DFT-HSE06 run on Mg₄O₃F₂ [C2/m] finished: calculated smallest direct gap = 6.320 eV
DFT-HSE06 run on BaZnO2 [P3121], -1% uniaxial strain along [1-100] finished: calculated smallest direct gap = 3.974 eV, energy relative to the unstrained cell = 0.492 meV/atom, uniaxial stress, positive in tension = -0.923 GPa
LDA (VWN) run on SnSeS₄ [P2/m], at a pressure of 8 GPa finished: calculated smallest direct gap = 1.462 eV
DFT-HSE06 run on GaAl₂N₃ [P3m1], uniaxially strained by -3% along [0001], zero transverse strain finished: calculated smallest direct gap = 4.671 eV; vs measured: GaAl2N3 (alloy, P63mc): band gap = 4.87 eV (film, optical transmittance and reflectance)
DFT-HSE06 run on SrSnN2 [I-42d] finished: calculated smallest direct gap = 2.260 eV
HSE06+D3(BJ) run on AsFCl₂ [Cm] (remark: doubtful: it relaxed to a cell whose proportions differ from the given one's by over 8%) finished: calculated smallest direct gap = 5.298 eV, hole mass (harmonic mean over directions) = 1.566 m_e, shear modulus (Hill average) = 3.66 GPa, Young's modulus (Hill average) = 9.40 GPa, Poisson's ratio (Hill average) = 0.284
DFT-r2SCAN run on Ag₃AuTe₂ [R32] finished: calculated smallest direct gap = 1.335 eV; vs measured: Ag3AuTe2 (cubic petzite, I4132): band gap = 0.58 eV (powder, 300 K, UV-Vis-NIR diffuse reflectance)
evGW0@PBEsol run on SrGeN₂ [I4̄2d] finished: calculated smallest direct gap = 3.935 eV
HLE17 run on Cs₂Pd₂PtSe₄ [Fmmm], ε_biax = -0.75% in the (010) plane finished: calculated smallest direct gap = 1.369 eV
DFT-HSE06 run on Mg₂SnS₃ [P3̄m1] finished: calculated smallest direct gap = 2.040 eV
DFT-HSE06 run on Al₃As₂Sb [I4̄m2], ε_biax = -4.5% in the (001) plane finished: calculated smallest direct gap = 1.934 eV
r²SCAN+D3(BJ) run on Ca2TlIO6 [R3] finished: calculated smallest direct gap = 2.974 eV
DFT (LDA) run on CdZnI₃Br [P1] finished: calculated smallest direct gap = 2.260 eV
DD-r²SCANH run on sodium yttrium sulfide (NaYS₂) [R3̄m] finished: calculated smallest direct gap = 4.758 eV
DFT-HSE06 run on calcium dioxide (CaO₂) [C2/c], +1% uniaxial deformation along [010] finished: calculated smallest direct gap = 5.328 eV
DFT-r2SCAN run on LiCuGa2Se4 [I-4], +0.75% uniaxial strain along [110] finished: calculated smallest direct gap = 1.345 eV
r²SCANh run on Cr2S3Se [P3m1], at 6 GPa finished: calculated smallest direct gap = 1.087 eV
HISS run on NbVO₅ [Pnma] finished: calculated smallest direct gap = 4.141 eV
B3LYP run on CsNaCdO₂ [C2/m] finished: calculated smallest direct gap = 2.900 eV
r²SCAN+rVV10 run on β-oxalic acid (C₂H₂O₄) finished: calculated smallest direct gap = 3.898 eV
DFT-HSE06 run on Mg₄BiAsN₆ [Cm], at the lattice parameters of Mg₄BiSbN₆ finished: calculated smallest direct gap = 2.208 eV
DD-r²SCANH run on HfW2O8 [P-3m1] finished: calculated smallest direct gap = 6.865 eV
TM run on Cs₂AgRhCl₆ [Fm3̄m] finished: calculated smallest direct gap = 0.869 eV
DD-RSH-CAM run on NaIF [I4/mmm] finished: calculated smallest direct gap = 3.116 eV
r²SCAN+D3(BJ) run on zinc silicon nitride (ZnSiN₂) [R3m], at a pressure of 20 GPa finished: calculated smallest direct gap = 1.646 eV
HSE06@PBE run on thallous chloride (TlCl) [Cmcm] finished: calculated smallest direct gap = 2.948 eV; vs measured: TlCl (Pm-3m): smallest direct gap = 3.42 eV
DFT-PBEsol run on Al₂PSb [Pmc2₁], +1% biaxial (001) strain at constant perpendicular cell length finished: calculated smallest direct gap = 0.741 eV
HSE06+D3(BJ) run on As₄Se₅ [P2₁/m], at a pressure of 1.5 GPa finished: calculated smallest direct gap = 1.840 eV
HSE06+D3(BJ) run on delta-gallium monoselenide, uniaxially strained by +2% along [11̄00], zero transverse strain finished: calculated smallest direct gap = 1.644 eV; vs measured: GaSe (P63mc): band gap = 3.5 eV (film, 1 layer, 77 K, scanning tunnelling spectroscopy)
HSE06+D3(BJ) run on 2H-tungsten(IV) selenide [P6₃/mmc], at a pressure of 3 GPa finished: calculated smallest direct gap = 2.015 eV; vs measured: WSe2 (P63/mmc): smallest direct gap = 1.69 eV (as the energy of the A exciton, extrapolated to 0 K, by reflectance contrast spectroscopy, on a flake 20 nm thick)
WC run on LaGaO₂S [P4mm] finished: calculated smallest direct gap = 1.177 eV
MVS run on Ge4SeTe3 [P4/mmm] (remark: doubtful: the gap is so narrow that the bands may be crossed or inverted) finished: calculated smallest direct gap = 0.031 eV